formula  space group  system  theory  remark  volume [Å³ per atom]  experiment
monoclinic Nb₂Ta₂AsP₃  C2, no. 5  under uniaxial strain of +2% in the [100] direction  r2SCAN meta-GGA  -  16.4  -
Hg3ZnS2Se2  P3m1  -  Stillinger-Weber (force field)  -  25.1  -
orthorhombic TaVO₄  Cmc2₁, no. 36  -  CHGNet 0.3.0 (machine-learned potential)  -  12.2  -
In3P2Sb  Imm2  -  optB88-vdW  -  29.3  -
hexagonal GaInSe₂  P6̄m2, no. 187  -  DFT-LDA  -  25.6  -
ZrTi3O8  Cm  -  CHGNet 0.3.0 (machine-learned potential)  -  12.5  -
RuPdGe2  P21  -  DFT (PBE)  -  15.1  -
rhombohedral HgCdSeTe  R3m, no. 160  under uniaxial strain of -1% in the [0001] direction  Stillinger-Weber (force field)  -  30.8  -
h-boron nitride  -  under uniaxial strain of -2% in the [112̄0] direction  rev-vdW-DF2  -  8.8  unstrained BN (P63/mmc): volume 9.04 Å³/atom (diffraction)
trigonal CoPd  P3̄m1, no. 164  -1% (0001) biaxial strain  DFT (PBE)  not the ground state  13.2  -
orthorhombic Bi₂InAg  Immm, no. 71  +1% (001) biaxial strain  DFT (PBE)  -  28.9  -
InBNSb  R3m  -  PBE+D3(BJ)  -  17.5  -
tetragonal Ni₃Fe₂Mn  P4/mmm, no. 123  +0.8% (001) biaxial strain  PET-OMat-S (machine-learned potential)  -  11.4  -
hexagonal AlGaW₄C₂  P6̄m2, no. 187  under uniaxial strain of -0.5% in the [0001] direction  DFT (PBEsol)  -  13.1  -
monoclinic ZnCd₃SSe₃  Cm, no. 8  +1% (001) biaxial strain  DFT (PBEsol)  -  26.0  -
GeSi7  Pmm2  at 1 GPa  rSCAN  -  20.2  -